Simulation summary

AuTi₂As₃ (P-4m2) / HSE06 / computed E_gap 0.00 eV
NbPd2P2 (P-3m1) / HISS / computed E_gap 0.00 eV
InB₃N₂As₂ (Amm2) / HSE06 (remark: doubtful: it relaxed to a cell whose proportions differ from the given one's by over 8%) / computed E_gap 0.00 eV
Ti₄N₃ (Cmmm) / r2SCAN / computed E_gap 0.00 eV
InSbS (C2/m) / HSE06+D3(BJ) / computed E_gap 1.26 eV
ScInAlN₃ (P3m1), -0.75% uniaxial strain along [1-100] / vdW-DF-cx / computed E_gap 1.63 eV
LiCd₂GaSe₄ (I-4) / DD-r²SCANH / computed E_gap 2.69 eV
YScGe₂O₇ (C2) / evGW0@r²SCAN / computed E_gap 6.81 eV
Hg₂SeTe (R3m), +4.5% biaxial strain in the (11-20) plane / PBEsol / computed E_gap 0.00 eV
BaLuB₂O₆ (R-3) / r2SCAN / computed E_gap 0.00 eV
Ga₅P₃As₂ (I-4m2) / PBE0 / computed E_gap 2.68 eV; vs observed: GaAs0.4P0.6 (alloy, F-43m): band gap = 2.1 eV (300 K)
2H-WSe₂ (P6₃/mmc), +1% uniaxial strain along [11-20], other dimensions held / HSEsol / computed E_gap 1.43 eV; vs observed: unstrained WSe2 (2H, P63/mmc): band gap = 1.2 eV (bulk, indirect)
HfZrTiSeS₅ (Cm) / rev-vdW-DF2 / computed E_gap 0.35 eV
TiSi₃C₄ (Amm2), +2% biaxial strain in the (001) plane, other dimensions held / HSE06 / computed E_gap 2.39 eV
Y₃GaO₆ (Cmc2₁), at 4 GPa / r²SCAN+D3(BJ)+SOC / computed E_gap 4.54 eV; vs observed: Y3GaO6 (Cmc21) at ambient pressure: band gap = 5.49 eV (powder, UV-visible absorption)
RbCrTeS (Cm) / r2SCAN / computed E_gap 1.06 eV